First-principles data

Q: What does PBEsol give for orthorhombic VMoN (Imma) (lattice fixed to that of TiMoN)?
A: The computed band gap is 0.00 eV.

Q: What does r²SCAN give for MgLaCu2Zn2 (P-3m1)?
A: The enthalpy of formation is -0.23 eV per atom.

Task: estimate the r²SCAN result for Pb3Hg2SSe4 (R3m) (on the lattice of Cd3Hg2SSe4) (remark: without LO-TO splitting).
Answer: top zone-centre optical mode 241 cm-1

Q: What does PBEsol give for orthorhombic CaAuIn2 (Cmcm)?
A: The enthalpy of formation is -0.58 eV per atom.

Task: estimate the HSE06 result for orthorhombic MgCd2Zn2S5 (Imm2) ((001)-plane biaxial strain: +1%, cell clamped out of plane).
Answer: minimum optical phonon frequency ω_min at the Γ point (imaginary modes negative) 48.72 cm-1

Task: estimate the r²SCAN result for rhombohedral Pb2HfZrO6 (R3).
Answer: mean high-frequency relative permittivity 4.432, long-wavelength index of refraction (isotropic average) 2.105 and signed birefringence (nε − nω) -0.133

Task: estimate the r²SCAN result for tetragonal CdZn4STe4 (I-4).
Answer: static dielectric constant κ 10.7

Task: estimate the MACE-MPA-0 (machine-learned potential) result for monoclinic InGaB3P5 (Cm) (remark: without LO-TO splitting).
Answer: top zone-centre optical mode 484 cm-1

Q: What does r²SCAN give for Ba2GaSn (Amm2) (remark: doubtful)?
A: The bulk resistivity at room temperature is 294.6 μΩ-cm.

Q: What does MACE-MPA-0 (machine-learned potential) give for tetragonal Be2SnSiP4 (I-4) (under biaxial strain of +2% in the (001) plane)?
A: The E(ε) − E(0) is 5.240 meV per atom and the average in-plane normal stress (+ tensile, − compressive) is 2.237 GPa.

Task: estimate the LDA result for cubic Rb3NbSe4 (I-43m).
Answer: CBM effective mass 0.81 m0

Q: What does PBEsol give for TiLiB (Cmcm)?
A: The enthalpy of formation is -0.38 eV per atom.

Q: What does r²SCAN give for Sr4S3Se (P4/mmm) (at 0.5 GPa)?
A: The minimum optical phonon frequency ω_min at the Γ point (imaginary modes negative) is 57.58 cm-1, the mean high-frequency relative permittivity is 4.395, the long-wavelength index of refraction (isotropic average) is 2.096 and the signed birefringence (nε − nω) is -0.002.

Task: estimate the r2SCAN+D3(BJ)-ATM result for CsCdSbCl6 (P312).
Answer: minimum optical phonon frequency ω_min at the Γ point (imaginary modes negative) 22.25 cm-1, mean high-frequency relative permittivity 2.924, long-wavelength index of refraction (isotropic average) 1.710 and signed birefringence (nε − nω) -0.150

Q: What does PBEsol give for cubic Zr3GeO8 (P-43m)?
A: The CBM effective mass is 2.05 m0.

Q: What does r²SCAN give for orthorhombic Au2Ag (Immm)?
A: The polycrystalline transverse sound velocity is 1.294 km s⁻¹ and the Debye temperature derived from elastic moduli is 168.4 K.

Q: What does PBEsol+D3 give for CaClI (C2/m) (at 2 GPa)?
A: The computed band gap is 3.88 eV.

Q: What does HSE06 give for hexagonal NaVCl3 (P63/mmc) (remark: not the ground state)?
A: The density is 2.397 g/cc, the mean nearest-neighbour distance is 2.664 Å, the a-axis length is 6.809 Å, the c lattice constant is 6.221 Å and the ⟨d⟩ from the Na site to its 12 NNs is 3.551 Å.

Q: What does LDA give for cubic VFeCoGe (F-43m)?
A: The net spin moment is 0.47 μ_B/atom.
Experimentally, VFeCoGe (alloy, Im-3m) has a saturation moment per atom of 0.4481 μB (100 K, magnetization isotherm to 3 T).

Q: What does HSE06 give for orthorhombic Lu2Ni2Ga (Immm)?
A: The computed band gap is 0.00 eV.

Task: estimate the HSE06 result for orthorhombic magnesium silicon nitride (Pna21) (under biaxial strain of +1.5% in the (100) plane).
Answer: computed lowest direct band-gap energy E_dir 5.780 eV
In the lab, MgSiN2 (Pna21) shows a smallest direct gap of 6.35 eV (film, optical transmittance).

Q: What does OFR2 give for tetragonal LaTiNi2Zn (I-4m2)?
A: The enthalpy of formation is -0.31 eV per atom.

Task: estimate the HLE17 result for MnFe2Si (Fm-3m).
Answer: net spin moment 1.71 μ_B/atom
When it is measured, the saturation moment per atom is 0.525 μB (magnetization).

Task: estimate the PBEsol result for tetragonal Ti2N2O (I4/mmm).
Answer: incompressibility 180 GPa